Simulation summary

[r2SCAN+D3(BJ)] ordered AuBr0.5I0.5 (Cmme), Zn on the Au site (Zn_Au) (6-fold site), 1 in 16 (remark: doubtful): ΔE_sub = 0.13 eV
[DFT-r2SCAN] (11-20)-oriented WPtSrO6 surface (P312), 10.5 Å film (remark: doubtful: a missing or small moment may come from starting with too little spin, or none): ionization potential = 5.90 eV
[DFT (LDA)] Mo2RhNi (I4/mmm), (100) surface, 3.7 Å film: density of states within about 0.2 eV of the Fermi energy = 1.178 states/eV per atom
[DFT-r2SCAN] Ga7P2As2Sb3 (Cm), neutral Sb-site vacancy (V_Sb) (site 1 of 3), 42-atom cell, from the pure elements (remark: doubtful): defect formation energy = 2.27 eV
[TASK] (10-10)-oriented delafossite AlAgO2 surface (R-3m), 6.7 Å film: calculated band gap Eg = 0.00 eV; vs experiment: bulk AlAgO2 (R-3m): optical gap = 3.6 eV (powder, diffuse reflectance)
[PBEsol+SOC] AmP (Fm-3m): magnetization M = 2.81 μB per atom
[DFT-PBEsol] Al2GaIn4As7 (P1), neutral Al-on-As antisite (Al_As) (site 7 of 7), 28-atom cell, from the pure elements (remark: doubtful): defect formation energy = 2.80 eV
[DFT-r2SCAN] (110)-oriented Rb3O4F surface (I4/mmm), 11.4 Å film: mean NN distance = 2.020 Å, film thickness measured between the outermost atomic centers = 8.633 Å, separation of the closest pair of atoms = 1.324 Å
[DFT-r2SCAN] K2MnGeF6 (R-3), (10-10) surface, 7.0 Å film: specific surface energy = 0.11 J/m2
[DFT-HSE06] HfAl2Ga (F222): density of states within about 0.4 eV of the Fermi energy = 0.244 states/eV per atom
[DFT-PBEsol] AlNaSe2 (I4/mcm): formation energy from the elements = -1.01 eV/atom
[DFT-r2SCAN] (11-20)-oriented Ca4Sr2Ba surface (P3m1), 10.0 Å film: density of states within about 0.2 eV of the Fermi energy = 1.349 states/eV per atom
[PBEsol+U] ordered BaZr0.5Ti0.5O3 (Fm-3m): volume = 13.7 A^3/atom
[DFT-HSE06] Zn2LaAs2 (P-3m1): density of states within about 0.2 eV of the Fermi energy = 0.308 states/eV per atom
[r2SCAN+SOC] Sc2HfPd3Ge3 (Amm2), neutral Ge-on-Sc antisite, 36-atom cell, from the pure elements (remark: doubtful: it includes the strain energy of another functional's geometry): defect formation energy = 3.58 eV
[r2SCAN-L] ordered Ni5Si0.5Ge0.5 (P-1) (remark: doubtful: it includes the strain energy of another functional's geometry): formation energy from the elements = -0.17 eV/atom
[DFT-PBEsol] IrMgGe (P-62m) (remark: without LO-TO splitting): top zone-centre optical mode = 308 cm-1
[HSE12] 1T-TiTe2 (P-3m1), Cr substituting for Ti, 1 in 9: total spin moment ms of the cell = 2.77 Bohr magnetons, maximum local spin moment = 3.253 Bohr magnetons
[DFT-PBEsol] (101)-oriented CuRh5Fe4 surface (P4/mmm), 8.8 Å film: specific surface energy = 2.60 J/m2
[r2SCAN+rVV10] VNi3Se4 (P-43m), neutral N interstitial, 32-atom cell: density of states within about 0.4 eV of the Fermi energy = 0.721 states/eV per atom
[DFT-HSE06] (100)-oriented SrSeO3 surface (Pnma), 12.5 Å film: calculated band gap Eg = 5.19 eV
[optPBE-vdW] V (Pm-3n), neutral V vacancy (12-fold site), 32-atom cell: density of states within about 0.4 eV of the Fermi energy = 1.485 states/eV per atom
[DFT (LDA)] Sn4AuNi2 (R-3m), Pd on the Au site (Pd_Au), 1 in 4 (remark: doubtful: it includes the strain energy of another functional's geometry): ΔE_sub = -0.59 eV
[HISS] W2GaCuO8 (C2/c), F on the O site (F_O) (next to 1 Cu and 2 W), 1 in 32 (remark: doubtful): calculated widest gap in the density of states around EF = 1.613 eV
[DFT-PBEsol] ordered Mg0.4Cd0.4Zn0.2S (Cm) (remark: doubtful): directionally averaged hole effective mass (harmonic mean) = 0.487 m₀
[HSE06+D3] SnLa2I2 (P-3m1), isolated sheet, 3 layers: calculated smallest direct gap = 0.729 eV
[r2SCAN+SOC] (001)-oriented Ta4SiSe8 surface (F-43m), 10.3 Å film: electron affinity χ = 4.17 eV
[DFT-HSE06] (110)-oriented Mn4WNb5 surface (P4/mmm), 6.5 Å film: magnetization M = 0.75 μB per atom
[DFT-r2SCAN] (010)-oriented PtYbGe surface (Pnma), 4.4 Å film: work function = 3.40 eV
[SevenNet-0 (machine-learned potential)] MgTi5N6 (C2/m): compression modulus = 256 GPa
[r2SCAN+rVV10+SOC] Hf2PtSe4Te2, neutral Te vacancy (next to 3 Hf) in a sheet, 27-atom cell, from the pure elements (remark: doubtful: it includes the strain energy of another functional's geometry): defect formation energy = 2.13 eV
[DFT-r2SCAN] LaLu3Co2Sn5 (Cm): formation energy from the elements = -0.53 eV/atom